With PBEsol, we obtain for pyrochlore Ca2Ta2O7 (-1% uniaxial strain along [110]) a volume of 13 Å³/atom. Measurements on unstrained Ca2Ta2O7 (Fd-3m) find a volume of 12.67 Å³/atom (diffraction).

Calculations on KBiZr2O6 (space group R3, no. 146) with optB88-vdW yield a volume of 14 Å³/atom.

With r2SCAN, we obtain for MnP-type NiGe (+1% biaxial strain in the (001) plane) a volume of 13 Å³/atom. Measurements on unstrained NiGe (Pnma) find a volume of 13.40 Å³/atom (diffraction).

Calculations on CrNiPd6 (space group P4/mmm, no. 123) with MACE-MPA-0 (machine-learned potential) (remark: not the ground state) yield a volume of 15 Å³/atom.

Calculations on C12H36Br2P4Tc (space group I-42m) with rVV10 yield a volume of 10 Å³/atom.

With PBEsol, we obtain for Hf6MnAsP (space group P-6, no. 174) (no spin) a volume of 18 Å³/atom.

With r2SCAN, we obtain for Ni9GeSb2 (space group P4/mmm, no. 123) (-1% uniaxial strain along [001]) a volume of 12 Å³/atom.

With BEEF-vdW, we obtain for ZrCdMg2 (space group P4/mmm) a volume of 22 Å³/atom.

Calculations on Zr3TaPt4Pd8 (space group I4/mmm) with PET-OMat-S (machine-learned potential) yield a volume of 16 Å³/atom.

Calculations on Mg2CdZnTe4 (space group Cm) (-1.5% uniaxial strain along [001]) with PBEsol yield a volume of 32 Å³/atom.

With PBEsol+D3(BJ), we obtain for CsHg2InTe4 (space group I222, no. 23) (remark: doubtful: it relaxed to a cell whose proportions differ from the given one's by over 8%) a volume of 35 Å³/atom.

With OFR2, we obtain for Nb5W4 (space group I4/mmm) a volume of 17 Å³/atom.

With MACE-MPA-0 (machine-learned potential), we obtain for V5MnOs4 (space group P4/mmm) a volume of 13 Å³/atom.

With GAM, we obtain for Al6N2P3As (space group P3m1, no. 156) a volume of 17 Å³/atom.

Calculations on TaRuCo2 (space group I4/mmm, no. 139) (+0.8% biaxial strain in the (001) plane) with PET-OMat-S (machine-learned potential) yield a volume of 13 Å³/atom.

With rVV10, we obtain for C13H17Br2N5O2Pt (space group P-1, no. 2) a volume of 11 Å³/atom.